Computed values

When cubic perovskite PbTiO3 is calculated with GGA-PBE, the Hill-averaged Poisson ratio is 0.277, the polycrystalline P-wave velocity is 6.052 km/s, the transverse elastic wave velocity in the polycrystal is 3.361 km/s and the θD from the mean sound velocity is 480.0 K. As measured, PbTiO3 (perovskite, P4mm) has a Poisson's ratio of 0.2 (ceramic, approximate). As measured, PbTiO3 (P4mm) has a Debye temperature of 337 K (polycrystal, calorimetric, specific heat).